DFT-PBEsol predicts that NaBCl4 (Cmcm) (remark: doubtful) has a hole mass (harmonic mean over directions) of 2.708 m_e.

PET-MAD-S 1.6 (machine-learned potential) predicts that BaSrAl4S8 (C222) (-1% biaxial strain in the (100) plane) has a volume of 24.4 Å³/atom.

optB86b-vdW predicts that tristrontium diarsenide (R-3c) (remark: doubtful: it includes the strain energy of another functional's geometry) has an energy relative to the P-3m1 structure of 41.95 meV/atom.

PET-OMAD-S (machine-learned potential) gives Zn4GeSb3 (Pm-3m) (in the Au4GeSb3 lattice) an elastic constant C11 of 112.2 GPa, an elastic constant C12 of 19.52 GPa and an elastic constant C44 of -3.91 GPa.

Experiment gives unstrained BiSbSe2Te (tetradymite solid solution, R-3m) a band gap of 0.3 eV (77 K, scanning tunneling spectroscopy). r2SCAN+rVV10 gives BiSbSe2Te (P3m1) (in the InSbSe2Te lattice) a theoretical band gap of 0.55 eV.

DFT-r2SCAN predicts that BaRhF6 (R-3m) has a density of states within about 0.2 eV of the Fermi level of 0.677 states/eV per atom, a spin polarisation near the Fermi level of -99.97 % and a largest spin moment on one atom of 0.681 μB.

WC gives AlPt2Ca (P4/mmm) (remark: doubtful: it includes the strain energy of another functional's geometry) a formation energy of -0.91 eV/atom.

MACE-MPA-0 (machine-learned potential) predicts that In3Au2Co6Pd (P3m1) (remark: doubtful: it relaxed to a cell whose proportions differ from the given one's by over 8%) has a lowest optical phonon at the zone centre (negative if imaginary) of 34.23 cm⁻¹.

DFT-r2SCAN gives CuSiP2 (I-42d) (under uniaxial strain of -1.2% in the [100] direction) a volume of 17.7 Å³/atom.

PET-OMat-S (machine-learned potential) predicts that CdCoAl4O8 (F-43m) has a bulk modulus of 178 GPa.

PET-OMat-S (machine-learned potential) predicts that LiAlSiGeO6 (P2) (+0.5% biaxial strain in the (010) plane) has an energy relative to the unstrained cell of 0.234 meV/atom and a mean in-plane stress, positive in tension of 0.541 GPa.

DFT-PBEsol gives Cu3MnTe4 (P-42m) (in the MnFe3Te4 lattice) a mean distance to the nearest neighbour of 2.522 Å and a mean distance from the Cu site to its first shell of neighbours of 2.552 Å.

MS-B86bl predicts that Ti6Sc2N (Fm-3m) (under uniaxial strain of +1.5% in the [001] direction) has a density of states within about 0.2 eV of the Fermi level of 1.254 states/eV per atom.

DFT-PBEsol gives SnMnSc (Pnma) a density of 6.293 g/cm³, a mean distance to the nearest neighbour of 2.736 Å, a lattice constant a of 6.918 Å, a lattice constant b of 4.175 Å, a lattice constant c of 7.989 Å and a mean distance from the Sn site to its 9 nearest neighbours of 2.824 Å.

DFT-r2SCAN predicts that In5CoHf (P4/mmm) has a density of states within about 0.2 eV of the Fermi level of 0.430 states/eV per atom, a shear modulus (Hill average) of 37.20 GPa, a Young's modulus (Hill average) of 98.32 GPa, an elastic constant C11 of 151.0 GPa, an elastic constant C12 of 51.00 GPa and an elastic constant C13 of 69.20 GPa.

HSE06+D3(BJ) predicts that C4H8N10O8 (P-1) (4.5 GPa) (remark: doubtful) has an electron effective mass of 3.59 m_e.

DFT (LDA) predicts that CdVBr4 (C2/m) (spin spiral, turn angle 120°) has a magnetic moment of 0.00 μB/atom.

DFT-r2SCAN gives CaLaFe4Si4 (P4/mmm) (on the lattice of CaLaFe4Ge4) a theoretical band gap of 0.00 eV.

DFT-PBEsol gives Al5NiWTa (Pmm2) a bulk modulus of 157 GPa.

MS2 predicts that Mg2TeSe5 (C2/c) has a theoretical band gap of 0.00 eV.

DFT-PBEsol predicts that CuAg3Zn2Si2S8 (P1) has a volume of 19.5 Å³/atom.

DFT-r2SCAN gives MoTa2O8 (Cmm2) (under +4.5% shear between [010] and [001]) a shear stress of 2.478 GPa.

DFT-r2SCAN predicts that Zn4HgSeTe4 (Cm) (4.5 GPa) has a volume of 26.4 Å³/atom.

MVS predicts that POCl3 (Pmn21) (remark: doubtful) has a hole mass (harmonic mean over directions) of 2.912 m_e.

r2SCAN+rVV10 gives WO3 (P21/c) a hole mass (harmonic mean over directions) of 2.188 m_e.

DFT-r2SCAN gives AlRh2YGe (P4/nmm) a density of 7.479 g/cm³, a mean distance to the nearest neighbour of 2.598 Å, a lattice constant a of 4.084 Å, a lattice constant c of 10.50 Å and a mean distance from the Al site to its 4 nearest neighbours of 2.498 Å.

MACE-MPA-0 (machine-learned potential) gives Pb3SrTa2S9 (P-3m1) a formation energy of -0.75 eV/atom.

r2SCAN+D3(BJ) predicts that C8H5ClN2O6 (P-1) has a formation energy of -0.26 eV/atom.

PET-OMat-S (machine-learned potential) gives CoPd2NbSi4 (Pm) a shear modulus (Hill average) of 52.37 GPa, a Young's modulus (Hill average) of 139.7 GPa, a Poisson's ratio (Hill average) of 0.334, a longitudinal speed of sound in a polycrystal of 5.516 km/s, a transverse speed of sound in a polycrystal of 2.754 km/s and an elastic Debye temperature of 378.7 K.

SevenNet-l3i5 (machine-learned potential) predicts that Ti3Se5Te (R3) (remark: doubtful: it includes the strain energy of another functional's geometry) has a formation energy of -1.06 eV/atom.

DFT-r2SCAN predicts that AlLiC (P63/mmc) has a formation energy of -0.05 eV/atom.

DFT-r2SCAN gives CdNi2AgSc4 (R-3m) a density of 5.891 g/cm³, a mean distance to the nearest neighbour of 2.841 Å, a lattice constant a of 4.687 Å, a lattice constant c of 23.00 Å and a mean distance from the Cd site to its 8 nearest neighbours of 2.897 Å.